First-principles data

r2SCAN run on TaZrInN₄ (space group P4₁) finished: theoretical density = 7.94 g/cc, cohesive energy (E_coh) = 6.14 eV per atom
the learned potential PET-MAD, at its own relaxed structure and not DFT's run on Zr₂O (space group Pnnm) finished: volume after relaxation with a machine learning potential = 15.84 A^3/atom, MLIP formation energy (MLIP-relaxed structures) = -2.007 eV per atom, formation energy with respect to competing phases, with relaxations and energies from the same ML interatomic potential = -11 meV atom⁻¹
r2SCAN run on Ca₂C₂Te (space group R-3m) finished: ΔEf = -0.74 eV per atom
r2SCANh run on orthorhombic Ga2Se3 (space group Imm2) finished: volume per atom = 25.2 A^3/atom; vs observed: Ga2Se3 (Cc): volume 24.56 Å³/atom (diffraction)
r2SCAN run on MnCoSrN₂ (space group P4₂/mmc) finished: volume per atom = 12.6 A^3/atom
r2SCAN+rVV10 run on InCu₃O₃ (space group P2/c) finished: magnetic moment = 0.00 μB/atom
r2SCAN run on SnBaSb₂S₆ (space group C2/c) finished: volume per atom = 27.9 A^3/atom
r2SCAN+U run on MgLa₂O₄ (space group Pbam), spin-unpolarized finished: ΔEf = -3.38 eV per atom
r2SCAN run on aluminium molybdate (space group R-3c), spin-unpolarized finished: volume per atom = 16.1 A^3/atom
r2SCAN+rVV10 run on SnTeO4 (space group P21) finished: ΔEf = -1.51 eV per atom
r2SCAN+U run on NbNi₂O₅ (space group P-1) finished: ΔEf = -1.81 eV per atom
r2SCAN run on MoCrB4 (space group P3m1) finished: modulus of rigidity = 225 GPa, Young's modulus (Y) = 530 GPa
r2SCAN run on MoNb₂O₆ (space group Pbcn) finished: theoretical density = 6.11 g/cc, energy relative to competing phases = 23 meV atom⁻¹
r2SCAN+rVV10 run on TiCuS₂ (space group P2/m) (remark: the magnetic order is undecided) finished: maximum local magnetic moment = 0.20 μ_B, Js = 0.02 T, magnitude of the spin polarisation P at the Fermi energy = 12 %, energy by which FM order is favored over the best competing order = -0.2 meV per magnetic atom
r2SCAN run on wolframite-type zinc molybdenum oxide finished: ΔEf = -1.98 eV per atom; vs observed: ZnMoO4 (P-1): formation enthalpy -1139.7 kJ/mol, or -1.9687 eV/atom
r2SCAN run on trisilicon tetranitride (space group Pmn2₁), spin-unpolarized finished: theoretical density = 3.22 g/cc, cohesive energy (E_coh) = 5.89 eV per atom; vs observed: Si3N4 (hexagonal): cohesive energy 5.93 eV per atom (atomization energy from thermochemical data at 298 K); Si3N4 (β, P63/m): density 3.1 g/cm³ (ceramic, hot-pressed)